MnPtBi (P42/mmc) was studied in DFT-r2SCAN, where its calculated band gap equals 0.00 eV.

Within DFT-PBEsol, a sheet of BiAs$_{3}$Se$_{3}$Te$_{3}$ is found to have a mean electron mass of 0.09 electron masses.

AlVO$_{3}$ (R3c) was studied in DFT (LDA), where its energy of formation equals -2.89 eV per atom.

Within DFT-PBEsol, Fe$_{2}$CoNi (Pmm2) is found to have a density of states within about 0.4 eV of the Fermi level of 1.132 states/eV per atom and a largest spin moment on one atom of 2.462 μB.

Within DFT-PBE, IrIn6Si2O8 (Fm-3m) (-3.6% biaxial strain in the (001) plane, other dimensions held) (remark: doubtful) is found to have a density of states within about 0.4 eV of the Fermi level of 0.142 states/eV per atom.

Within DFT (LDA), CsCaI$_{2}$Br (Pmmm) ((001) biaxial strain, ε = +2%) is found to have an energy relative to the unstrained cell of 4.459 meV/atom and a mean in-plane stress, positive in tension of 0.935 GPa.

Ti$_{4}$MoN$_{5}$ (R$\bar{3}$m) (uniaxial strain ε = +3% along [0001]) was studied in PET-OMAD-S (machine-learned potential), where its energy relative to the unstrained cell equals 6.255 meV/atom and its uniaxial stress, positive in tension equals 7.378 GPa.

Within DFT-r2SCAN, Zr$_{2}$Al (I4/mcm) is found to have a lattice constant a of 6.818 Å, a lattice constant c of 5.422 Å, a density of 5.518 g/cm³, a mean distance to the nearest neighbour of 2.852 Å, a shortest distance from Zr to its first shell of neighbours of 2.923 Å and a longest distance from Zr to its first shell of neighbours of 2.924 Å. In experiments on it, a = 6.854, c = 5.501 Å (powder, X-ray diffraction). In experiments on Zr2Al (phase not stated), the density is 5.654 g/cm³ (X-ray density).